Simulation summary

When trigonal Be₁₂SiB₆ (space group P3m1) is calculated with r2SCAN, the energy width ΔE of the transparent range above the lowest plasmon resonance is 0.00 eV, the spectral bandwidth of optical hyperbolicity is 0.00 eV, the CIELAB chroma C*ab is 15, the CIELAB lightness is 53, the a* (+ red, − green) is 12 and the b* (yellowness/blueness) is -8.
We ran r2SCAN on thortveitite (Sc₂Si₂O₇) (space group C2/m) (temperature: 300) and found that its c-axis phonon thermal conductivity κph at room temperature (Boltzmann transport equation, r²SCAN meta-GGA) is 10.88 W/m-K and its ratio of lattice thermal conductivity to coefficient of linear thermal expansion at room temperature (r2SCAN) is 3.85 MW/m. In the lab, Sc2Si2O7 (C2/m) shows a thermal conductivity of 9.3 W/(m K) (polycrystal, 295 K, steady-state thermoreflectance).
We ran r2SCAN on a (101̄7) slab of rhombohedral W₃N₂ (space group R3̄m) and found that its E_vac − EF is 4.3 eV.
We ran r²SCANh on tetragonal Sr₂Si(CN₂)₄ (space group I4̄2m) and found that its electronic dielectric constant is 3.05, its lowest zone-center optical phonon frequency is 79 cm-1 and its highest optical phonon frequency for q → 0 including the nonanalytic term is 2307 cm-1.
When ThIr2CdBi2 (space group P-4m2) is calculated with r²SCAN+rVV10, the ρ_calc is 12.88 g/cm3, the energy above the lowest-energy combination of other phases is 138 meV/atom, the cohesion energy is 4.98 eV atom⁻¹ and the D(EF) is 0.49 per eV per atom.
When rhombohedral ordered Nb₃Sn₀.₂₅Ge₀.₇₅ (space group R3̄c) is calculated with r2SCAN, the rigidity modulus is 50 GPa and the E is 138 GPa.
When hexagonal Cu₃Ga (space group P6₃/mmc) is calculated with r2SCAN, the orientationally averaged coefficient of linear thermal expansion αL at room temperature from fully quasiharmonic r²SCAN calculations is 18.9 ppm/K and the absolute ratio of negative- to positive-Grüneisen mode contributions to thermal expansion at room temperature, calculated with r²SCAN is 0.00 %.
When CsInSb4 (space group C2) is calculated with r2SCAN, the ρ_calc is 4.82 g/cm3, the energy above the lowest-energy combination of other phases is 26 meV/atom and the cohesion energy is 2.53 eV atom⁻¹.
We ran r²SCAN+rVV10 on a (0001) slab of rhombohedral Bi₂OF₄ (space group R3̄m) and found that its specific surface energy is 0.2 J/m^2.
We ran perturbation theory (r²SCAN) on rhombohedral Y₂GeI₂ (space group R3̄m) (temperature: 900, bands: hse06, carriers: electrons, doping: 19) and found that its electronic dielectric constant supplied to AMSET is 10.1.
We ran r²SCAN+rVV10 on trigonal In₈As₂Se₉ (space group P3) and found that its static dielectric constant is 10.
We ran strained cells' levels (r²SCAN, without spin-orbit coupling) on monoclinic CuAuSiTe₃ (space group Cc) (temperature: 600, bands: hse06, carriers: electrons, doping: 19) and found that its electron deformation potential is 6.3 eV.
When a (101̄0) slab of trigonal NaGa₃N₃H (space group P3m1) is calculated with r2SCAN (remark: perhaps lowered by a distortion), the specific surface energy is 1.7 J/m^2.
We ran r2SCAN on the (102) surface of Cs4BaP (space group P4/nmm) and found that its specific surface energy is 0.1 J/m^2.
When tetragonal La₆MgIn (space group P4/mmm) is calculated with r2SCAN, the rigidity modulus is 16 GPa and the E is 42 GPa.
When BaWNF5 (space group P21) is calculated with HSEsol, the calculated Eg (direct) is 4.29 eV, the bandgap calculated with spin–orbit coupling (SOC) is 4.23 eV, the ρ_calc is 5.56 g/cm3 and the energy above the lowest-energy combination of other phases is 49 meV/atom.
We ran r²SCAN+U on monoclinic BaFe₂O₄ (space group P2₁/c) and found that its max. atomic moment is 3.68 μB, its Js is 0.00 T and its ferromagnetic stabilization energy relative to the lowest competing magnetic order is -291 meV per magnetic atom. As measured, BaFe2O4 (gamma, stuffed tridymite, orthorhombic Cmc2_1, Cmc21) has an ordered moment of 3.74 μB (for Fe, 300 K, neutron powder diffraction).
When CuMg5O6 (space group C2/m) is calculated with Boltzmann equation in the hybrid HSE06 (remark: without scattering by spins), the max/min LTC anisotropy at room temperature (DFT-HSE06 + BTE) is 1.21, the lattice contribution to the thermal conductivity at room temperature, minimized over direction (Boltzmann equation, HSE06 hybrid functional) is 12.12 W/m-K, the HSE06-BTE ⟨κl⟩ at room temperature is 13.78 W/m-K and the κl,avg (HSE06, T = 300 K, grain size 20 nm) is 5.6 W/m-K.
We ran r2SCAN on rhombohedral Rh₃B₂ (space group R3̄c) and found that its rigidity modulus is 56 GPa and its E is 157 GPa.
When hexagonal NaNbTe₂ (space group P6₃/mmc) is calculated with r²SCAN+rVV10, the formation energy per atom is -0.7 eV atom⁻¹.
When a (103) slab of tetragonal Al₂SiAs₂Se₂ (space group P4̄2m) is calculated with r²SCAN+rVV10 (remark: may be polar), the specific surface energy is 0.8 J/m^2.
We ran r2SCAN on K2TaSbO6 (space group Fm-3m) and found that its electronic contribution to the dielectric constant from r2SCAN is 4.18.
We ran derived from HSE06 and from r²SCAN's bands fitted to HSE06's (with spin-orbit coupling) on perovskite NaSbO₃ (temperature: 300, bands: hse06, carriers: electrons, doping: 19) and found that its bandgap calculated with spin–orbit coupling (SOC) is 3.02 eV. In the lab, NaSbO3 (ilmenite, R-3) shows a band gap of 3.6 eV.
We ran r2SCAN on orthorhombic Be₂GeO₄ (space group Pmn2₁) and found that its atomic volume is 9 Å³/atom.
When hexagonal Ti₂InB₂ (space group P6̄m2) is calculated with r2SCAN, the K0 is 156 GPa.
When cubic WFe₂Zn (space group Fm3̄m) (spin polarization neglected) is calculated with r2SCAN, the ρ_calc is 12.42 g/cm3, the cohesion energy is 4.45 eV atom⁻¹ and the D(EF) is 0.021 per eV per atom.
We ran r2SCAN on the (0001) surface of LuScPtB3C3Bi (space group R3) and found that its specific surface energy is 1.4 J/m^2.
When tetragonal Hf₄O₅N₂ (space group I4cm) is calculated with r2SCAN, the magnetic moment per atom is 0.0 Bohr magnetons per atom.
We ran HSE06 on AlSbO4 (space group I41md) and found that its calculated Eg (direct) is 3.46 eV.
We ran B3LYP on tetragonal Ag₂AlBO₄ (space group I4̄) (remark: without LO-TO splitting) and found that its top zone-centre optical mode is 903 cm-1.
When rhombohedral YNbOTe₂ (space group R3̄m) is calculated with HSE06+D3, the atomic volume is 21 Å³/atom.
When hexagonal LiIr₂SnGe₂ (space group P6₃/mmc) is calculated with Meep, on r²SCAN, the dense L/S contrast of the mask is 94.7 % and the two-pitch best-focus delta of the mask is 6.1 nm.